Calculated properties

crystal & space group & case & functional & remark & result & lab value \\
\hline
Ni2BiGaO5 & Cmcm & - & r2SCAN & - & highest spin magnetic moment among all atomic sites 1.690 Bohr magnetons & - \\
2H-carborundum & - & at 10 GPa & WC & - & computed band gap 2.1 eV & SiC (2H, P63mc) at ambient pressure: band gap = 3.33 eV (indirect) \\
Sb (elemental antimony) & P4/mmm & - & PBE & - & average volume per atom 30 Å^3/atom & Sb (R-3m): volume = 29.96 Å³/atom (4 K, diffraction) \\
Cu4As2Se & P-6m2 & - & MACE-MPA-0 (machine-learned potential) & - & average volume per atom 19 Å^3/atom & - \\
wurtzite gallium(III) phosphide & - & - & PBE & doubtful & total (electronic + ionic) dielectric constant 13 & GaP (cubic, F-43m): static permittivity = 11.1 \\
Ti2MnIr & P4/mmm & - & SevenNet-l3i5 (machine-learned potential) & - & frequency of the lowest Γ-point optical mode (negative values denote imaginary frequencies) 113.8 1/cm & - \\
Cr2O3 (chromic oxide) & R-3c & +2.25% [11-20] uniaxial strain & HSE06 & - & total magnetic moment per atom 0.0 Bohr magnetons per atom & - \\
Cs5LiSe3 & P-62m & at 2 GPa & HSE06@PBE & - & computed direct band gap 2.292 eV & - \\
magnesiochromite (magnesium chromite) & - & - & PBE & not the ground state & average volume per atom 11 Å^3/atom & volume = 10.32 Å³/atom (293 K, diffraction) \\
TiO2 (titania) & Fm-3m & same cell size and shape as HfO2 & LDA & - & electron band mass 0.80 mₑ & unstrained TiO2 (anatase, I41/amd): electron mass = 1 m_e (smallest effective mass, slightly oxygen-deficient) \\
VMoSe3S & P3m1 & - & r2SCAN+rVV10 & - & Fermi-level density of states 0.071 states/eV per atom; spin polarization near E_F -42.60 %; highest spin magnetic moment among all atomic sites 0.972 Bohr magnetons & - \\
CdHgZn2Se4 & P3m1 & - & Stillinger-Weber (force field) & - & modulus of rigidity (Hill average) 26.54 GPa; E_VRH 69.35 GPa; elastic tensor component C11 106.3 GPa; elastic tensor component C12 45.22 GPa; elastic tensor component C13 36.84 GPa; elastic tensor component C33 90.70 GPa & - \\
MgZnCo4O8 & F-43m & - & SevenNet-0+D3(BJ) (machine-learned potential) & - & modulus of rigidity (Hill average) 54.09 GPa; E_VRH 152.4 GPa; elastic tensor component C11 324.8 GPa; elastic tensor component C12 256.1 GPa; elastic tensor component C44 73.37 GPa & - \\
Ru8GeSi7 & R3 & - & PBE & doubtful: the gap is so narrow that the bands may be inverted & electron band mass 1.08 mₑ & - \\
scheelite zirconium orthogermanate & - & +0.75% [001] uniaxial strain & PBEsol & - & average transverse strain -0.172 % & - \\
Si4GeSn3 & P2 & +2% uniaxial strain along [010] & PBEsol & - & computed band gap 0.0 eV & - \\